DFT results

Task: estimate the HSE06+D3(BJ) result for SO2 (space group Pmc2_1, No. 26).
Answer: cell volume per atom 14 Å³ per atom
Experiment gives SO2 (Aea2) a volume of 18.45 Å³/atom (143 K, diffraction).